## yttrium lutetium aluminum oxide (Y2LuAlO) (space group P4/mmm), at p = 10 GPa
DFT-HSE06 results
volume per atom: 19 Å^3/atom

## sodium strontium iodide (Na2SrI4) (space group C2/m)
PET-OMat-S+D3(BJ) (machine-learned potential) results
bulk modulus B_0: 14 GPa

## Ta-Rh-Co-Zn compound TaRhCoZn (space group I-4m2)
MACE-MPA-0 (machine-learned potential) results
lowest zone-center optical phonon frequency (negative if imaginary): 117.9 cm⁻¹

## Mg-Zn-Cd compound Mg3ZnCd (space group Imm2), at p = 2 GPa
DFT-r2SCAN results
length of lattice vector a: 4.560 Å
length of lattice vector b: 7.826 Å
c: 5.606 Å
density: 4.162 g/cc
nearest-neighbor distance averaged over all atoms: 2.702 Å
shortest Mg–X distance (X in the first shell): 2.674 Å

## strontium lanthanum tin oxide (SrLa2SnO6) (space group R3), at p = 4 GPa
r2SCAN+SOC results
theoretical band gap: 4.4 eV

## W-Rh-Cu compound WRh2Cu (space group Fmmm)
DFT-HSE06 results
D(E) averaged from about 0.4 eV below to about 0.4 eV above E_F: 0.342 states/eV per atom

## ScSbFe2O6 (space group R3), with the lattice vectors of ScSbNi2O6
DFT-PBEsol results
net spin moment: 0.8 μ_B/atom

## Sn2GeSTe2 (space group P3m1), at p = 8 GPa
DFT-r2SCAN results
remark: without LO-TO splitting
highest phonon wavenumber at q = 0 (without LO–TO splitting): 220 cm⁻¹

## Sc-Ir-Rh-Al compound ScIrRhAl (space group I-4m2)
DFT-r2SCAN results
length of lattice vector a: 4.382 Å
c: 6.189 Å
density: 10.26 g/cc
nearest-neighbor distance averaged over all atoms: 2.682 Å
average distance from Al to its 8 nearest neighbors: 2.682 Å

## bismuth sesquioxide (Bi2O3) (space group Fdd2)
PET-OMAD-S (machine-learned potential) results
volume per atom: 24 Å^3/atom
expt.: Bi2O3 (P-421c): volume 16.91 Å³/atom (diffraction)

## V-Pd-Pt compound VPd2Pt (space group P4/mmm), biaxially strained by -2.4% in the (100) plane, cell otherwise fixed
DFT (LDA) results
net spin moment: 0.3 μ_B/atom

## In2Al2N3Sb (space group Pm)
DFT-PBEsol results
volume per atom: 17 Å^3/atom